First-principles data

1. Na3TlGeO4 [P63, hexagonal], temperature: 300: Boltzmann equation in PET-MAD, on a structure that the potential relaxed and DFT didn't MLIP-BTE ⟨κ_lat⟩ at room temperature 1.85 W/mK, largest principal value of the lattice thermal conductivity tensor at room temperature (machine learning interatomic potential, phonon BTE) 2.27 W/mK, smallest principal value of the MLIP-based BTE lattice thermal conductivity tensor at room temperature 1.64 W/mK, max/min LTC anisotropy at room temperature (MLIP-BTE) 1.38, average isotopically pure lattice thermal conductivity at room temperature (BTE, machine-learning potential) 1.87 W/mK, average fractional linewidth Γ/ω at room temperature from the phonon BTE with an ML potential 3.8 %
2. palladium diselenide (PdSe2) [P21/c, monoclinic], temperature: 300: Boltzmann equation in PET-MAD, on a structure that the potential relaxed and DFT didn't MLIP-BTE ⟨κ_lat⟩ at room temperature 10.94 W/mK, largest principal value of the lattice thermal conductivity tensor at room temperature (machine learning interatomic potential, phonon BTE) 19.29 W/mK, smallest principal value of the MLIP-based BTE lattice thermal conductivity tensor at room temperature 1.09 W/mK, max/min LTC anisotropy at room temperature (MLIP-BTE) 17.62, average isotopically pure lattice thermal conductivity at room temperature (BTE, machine-learning potential) 11.38 W/mK, average fractional linewidth Γ/ω at room temperature from the phonon BTE with an ML potential 0.8 %; vs experiment: PdSe2 (Pbca): thermal conductivity 9.4 W/(m K) (nanostructure, 9.6 nm, in the basal plane, 295 K, suspended thermal bridge)